V3(BO3)2 (Pnnm)
functional: HSE06
theoretical energy gap: 3.57 eV

Ba4PbO6 (R-3c)
functional: HSE06
theoretical energy gap: 3.26 eV

CsRbAl2Te4 (C2/c)
functional: r2SCAN+rVV10
theoretical energy gap: 2.49 eV

CdAlSbTe (R3m)
functional: HSE06+D3
theoretical energy gap: 0.00 eV

TlTaF8 (C2/c)
functional: HSE06
theoretical energy gap: 4.31 eV

Ag16In16PSe15S15At (P1)
functional: HSEsol
theoretical energy gap: 0.79 eV

Mg16TcSb7N24 (Pm)
functional: HSEsol
theoretical energy gap: 1.26 eV

RbGaH3 (P21/c)
functional: r2SCANh
theoretical energy gap: 4.59 eV

ZnO (R-3)
functional: HSE06
theoretical energy gap: 2.58 eV
observed: ZnO (wurtzite, P63mc): band gap 3.2 eV

H2SiCO (P4/m)
functional: r2SCAN+rVV10
theoretical energy gap: 4.79 eV

Ti5N6 (Cmcm)
functional: r²SCAN
theoretical energy gap: 0.00 eV

CuSO3F (Pbca)
functional: HSE06+D3
theoretical energy gap: 3.72 eV

Sc2Ge2S5 (P-3m1)
functional: HSE06
theoretical energy gap: 1.30 eV

MgZnSi2N4 (Pc)
functional: r²SCAN
theoretical energy gap: 4.07 eV

(H3O)UO2(HSeO3)(SeO4) (P21/c)
functional: r2SCAN+D4
theoretical energy gap: 2.80 eV

FeSi22O44(PO4) (P1)
functional: HSE06
theoretical energy gap: 4.97 eV

Zn7Be24SnTe32 (P-43m)
functional: r2SCANh
theoretical energy gap: 1.43 eV

AgInI2 (I4/mcm)
functional: r2SCAN+rVV10
theoretical energy gap: 0.85 eV

WMoSe4 (Cmc21)
functional: HSE06
theoretical energy gap: 1.89 eV
observed: Mo0.5W0.5Se2 (monolayer, P63/mmc): optical gap 1.65 eV (monolayer, 12 K, photoluminescence)

TaS2Br2 (C2/m)
functional: G0W0 with spin-orbit coupling
theoretical energy gap: 2.98 eV

LiCuP2N4 (C2221)
functional: HSE06
theoretical energy gap: 4.38 eV

NaAgF4 (Cmc21)
functional: HSE06
theoretical energy gap: 3.59 eV

CaSb2Br2 (R-3m)
functional: evGW0
theoretical energy gap: 2.33 eV

PdIn7V7O28(SO4) (P1)
functional: r2SCANh
theoretical energy gap: 2.16 eV